Calculated properties

In the lab, unstrained Ti2CN (alloy, Fm-3m) shows a Poisson's ratio of 0.17 (sound velocity).
Q: What does DFT-PBE give for Ti2CN in #123 (in the unit cell of Zr2CN)?
A: The direction-averaged resistivity scaling figure of merit (ρ0λ) is 10.91 10⁻¹⁶ Ω m², the basal-plane resistivity scaling figure of merit (ρ0λ) is 11.12 10⁻¹⁶ Ω m², the ρλ product along [001] is 10.53 10⁻¹⁶ Ω m², the Poisson's ratio (Voigt–Reuss–Hill average) is 0.109, the longitudinal acoustic velocity (polycrystalline average) is 6.761 km s⁻¹ and the aggregate shear-wave velocity VS is 4.479 km s⁻¹.